## MnHfF$_{6}$ (Fm$\bar{3}$m, #225), Nb$_{Hf}$, 1 in every 4 substituted
r²SCAN+rVV10 results
remark: doubtful: the run may have ended in a false, metastable or unconverged electronic or spin state
substitution energy: 4.4 eV

## pyrite-type lithium superoxide (001) surface, 7.2-Å-thick slab
HSE06 results
density of states within about 0.2 eV of the Fermi level: 0.543 states/eV per atom

## ordered PbCdSn$_{2}$Te$_{1.5}$S$_{2.5}$ (Cm, #8)
LDA results
remark: doubtful: it includes the strain energy of another functional's geometry
energy of mixing from PbCdSn2Te4 and PbCdSn2S4 in the Imma structure: 26.67 meV/atom

## Ti2Sn (P63/mmc), Au substituting for Sn, 1 in 12
r2SCAN results
lattice constant a: 4.719 Å
lattice constant c: 5.627 Å
mean distance from the doped site to its 11 nearest neighbours: 2.894 Å
change in volume per atom: -0.337 %

## NaNiAsO$_{4}$ (P$\bar{1}$, #2), V$_{As}$ (q = 0), 42 atoms per supercell
r²SCAN+rVV10 results
net spin moment of the cell: 13 μB
largest spin moment on one atom: 1.719 μB

## ordered Hf$_{0.75}$Ti$_{0.25}$S$_{1.25}$Se$_{0.75}$, V$_{Se}$ (q = 0) (site 1 of 3) in a sheet, 36-atom simulation cell, with respect to the elemental phases
r2SCAN results
remark: doubtful
formation energy: 2.2 eV

## Fe6In2Sn3Pb (Imm2)
PBEsol results
remark: not the ground state
energy of mixing from Fe3InSn2 and Fe3InPb2 in the P6/mmm structure: 3.61 meV/atom
Poisson's ratio (Hill average): 0.261
longitudinal speed of sound in a polycrystal: 4.654 km/s
transverse speed of sound in a polycrystal: 2.646 km/s
elastic Debye temperature: 337.6 K

## KNaIn2I4 (P2/m)
HSE06 results
theoretical widest gap near the Fermi level: 2.950 eV
theoretical gap between filled and empty levels: 2.950 eV

## Co$_{4}$Ga$_{3}$Sn (R$\bar{3}$m, #166), Sb$_{Sn}$, 1 in every 4 substituted
r²SCAN+rVV10 results
density of states within about 0.4 eV of the Fermi level: 0.383 states/eV per atom
spin polarisation near the Fermi level: 14.87 %
largest spin moment on one atom: 0.809 μB

## Ag$_{2}$Al$_{5}$ (I4/mmm, #139), V$_{Al}$ (q = 0) (next to 8 Ag and 4 Al), 35 atoms per supercell
r2SCAN results
mean outward shift of the defect site's first shell of neighbours: -0.023 Å
largest shift of a host atom: 0.066 Å

## Fe$_{2}$Pd$_{6}$Ag, (001)-oriented slab, thickness: approx. 8 Å, indexing: ordered cell, substitution: Ni for outermost Fe
HSE06 results
magnetic moment: 0.5 μB per atom

## La2Ag2O5 (C2/m)
PBEsol results
formation energy: -2.0 eV per atom

## NaCuF$_{3}$ (sodium copper trifluoride) (Pnma, #62), (001)-oriented surface, 10.7-Å-thick slab
HSE06 results
ionization energy: 8.0 eV

## K2PtI3Br (Amm2)
LDA results
remark: doubtful: it includes the strain energy of another functional's geometry
formation energy: -1.2 eV per atom

## TeO3 (C2/m), sheet, 1 layer
r²SCAN+D3(BJ) results
cleavage energy: 0.3 J/m²

## PtAu$_{3}$ (11$\bar{2}$0) surface (R$\bar{3}$m, #166), 5.7-Å-thick slab
PET-OMat-S (machine-learned potential) results
surface energy: 1.2 J/m²

## TiV$_{6}$Mo$_{5}$, (010)-oriented slab, roughly 13 Å in thickness, a {110} face of the cubic parent, outermost vanadium substituted with manganese
r2SCAN results
remark: doubtful
work function: 4.5 eV

## RbIrPoO6 (P312), neutral Po interstitial, 27-atom cell
B3LYP results
theoretical widest gap near the Fermi level: 1.119 eV
theoretical gap between filled and empty levels: 1.119 eV
net spin moment of the cell: 2 μB
largest spin moment on one atom: 0.439 μB

## Pt (platinum) (Fm$\bar{3}$m, #225), (111)-oriented surface, 9.0-Å-thick slab
EAM (force field) results
surface energy: 1.6 J/m²
expt.: Pt (Fm-3m): mean surface energy = 2.28 J/m² (polycrystal)

## monoclinic Al2Te2ClBr (Cm), neutral interstitial Br (Br_i), 36-atom supercell
HSE06+D3(BJ) results
theoretical widest gap near the Fermi level: 2.380 eV
theoretical gap between filled and empty levels: 0.000 eV

## CoI$_{2}$O$_{6}$ (P2$_{1}$, #4), N$_{O}$ (site 1 of 6), 1 in every 24 substituted
HSE06 results
remark: doubtful
theoretical widest gap near the Fermi level: 2.348 eV
expt.: undoped CoI2O6 (P21): band gap = 3.7 eV (powder, optical absorption edge)

## 1T-tantalum disulfide (P$\bar{3}$m1, #164)
LDA results
density of states within about 0.4 eV of the Fermi level: 0.429 states/eV per atom

## CuO (cupric oxide) (P4$_{2}$/mmc, #131), Br$_{O}$, 1 in every 16 substituted
SevenNet-0 (machine-learned potential) results
substitution energy: 2.1 eV

## ordered LaCd$_{0.5}$Zn$_{0.5}$AsO (P$\bar{4}$m2, #115)
HSE06 results
theoretical widest gap near the Fermi level: 1.712 eV
theoretical gap between filled and empty levels: 1.712 eV

## LaPd$_{5}$P (P4/mmm, #123), As$_{P}$, 1 in every 4 substituted
r²SCAN+rVV10 results
density of states within about 0.4 eV of the Fermi level: 0.357 states/eV per atom

## YFeIrSi$_{2}$ (I$\bar{4}$m2, #119)
PBEsol results
density of states within about 0.4 eV of the Fermi level: 0.573 states/eV per atom

## MoSi2-type Ti$_{2}$Pd, Mo$_{Ti}$, 1 in every 18 substituted
r²SCAN+SOC results
remark: doubtful
substitution energy: 1.1 eV

## LaRuSi$_{2}$ (010) surface (P2$_{1}$/m, #11), 10.2-Å-thick slab
vdW-DF2 results
work function: 3.9 eV

## Ba$_{2}$ScO$_{4}$ (100) surface (I4/mmm, #139), 6.2-Å-thick slab
HSE06 results
theoretical band gap: 0.0 eV

## PdNiGe (P4/nmm, #129), Au$_{Ni}$, 1 in every 8 substituted
r2SCAN results
density of states within about 0.4 eV of the Fermi level: 0.314 states/eV per atom

## URh2Ge2 (P4/nmm), (100) surface, 4.1 Å film
r2SCAN results
remark: not the ground state; doubtful
work function: 3.7 eV

## MgHfO$_{3}$ (magnesium hafnate) (R$\bar{3}$, #148)
PBEsol results
volume: 11 Å³ per atom